DFT results

Within HISS, Pb4V2O4(Se2O5)(SeO3)4 (Fdd2, #43) (structure from r2SCAN relaxation) is found to have a theoretical direct band gap of 4.12 eV.
mohite (dicopper tin trisulfide) (structure from r2SCAN relaxation) was studied in hybrid DFT (HSE06), where its theoretical direct band gap equals 0.58 eV.
chalcopyrite silver selenogallate (I-42d, #122) (structure from r2SCAN relaxation) was studied in CAM-B3LYP, where its theoretical direct band gap equals 3.82 eV. Experimentally, it has a band gap of 1.76 eV (single crystal, 295 K, optical absorption edge).
monoclinic GeP (C2/m) was studied in AM05 (remark: it relaxed far from the starting structure), where its theoretical direct band gap equals 1.84 eV. When it is measured, the band gap is 0.9 eV.
monoclinic lithium metaborate was studied in DFT-PBE, where its theoretical direct band gap equals 5.24 eV. As measured, it has an optical gap of 7.56 eV (vacuum-UV transmission cutoff).
Within AM05, α-germanium(II) selenide is found to have a theoretical direct band gap of 0.78 eV. Measurements on GeSe (Pnma) find a smallest direct gap of 1.15 eV (single crystal, room-temperature absorption).
rhombohedral chromic bromide was studied in revPBE (remark: it relaxed far from the starting structure), where its theoretical direct band gap equals 1.50 eV. In experiments on CrBr3 (R-3), the optical gap is 1.48 eV (1.6 K, photoluminescence).
BaSnS2 (P21/c) was studied in r2SCAN+D3, where its theoretical direct band gap equals 2.17 eV. When it is measured, the band gap is 2.4 eV (monoclinic).
Within an optimally tuned hybrid with spin-orbit coupling, thio-LISICON Li4GeS4 (structure from r2SCAN relaxation) is found to have a theoretical direct band gap of 4.71 eV. As measured, it has a band gap of 4.13 eV (orthorhombic).
cristobalite-like boron orthophosphate (structure from r2SCAN relaxation) was studied in HISS, where its theoretical direct band gap equals 10.94 eV.
pseudobrookite magnesium dititanate was studied in DFT-PBE, where its theoretical direct band gap equals 2.86 eV. Experimentally, MgTi2O5 (Cmcm) has a band gap of 3.4 eV (pseudobrookite).
Within PBE0, vanadium trichloride (R-3, #148) is found to have a theoretical direct band gap of 3.35 eV. In the lab, VCl3 (R-3) shows a band gap of 2.08 eV (film, 1 layer, 4.3 K, scanning tunnelling spectroscopy).
Within RPBE, delafossite CuGaO2 (R-3m) is found to have a theoretical direct band gap of 1.34 eV. Experimentally, CuGaO2 (Pna21) has an optical gap of 1.47 eV (at an unstated temperature, by diffuse reflectance, on a powder).
Within r2SCAN0, indium trifluoride (R-3c, #167) (structure from r2SCAN relaxation) is found to have a theoretical direct band gap of 7.76 eV. In the lab, InF3 (R-3c) shows a band gap of 8.2 eV.
Within hybrid DFT (HSE06), chalcopyrite zinc germanium diarsenide (structure from r2SCAN relaxation) is found to have a theoretical direct band gap of 1.04 eV. When ZnGeAs2 (I-42d) is measured, the band gap is 1.15 eV (chalcopyrite, 300 K).
Within PBE0, Cs2PdSe8 (I4_1/acd, #142) is found to have a theoretical direct band gap of 2.92 eV.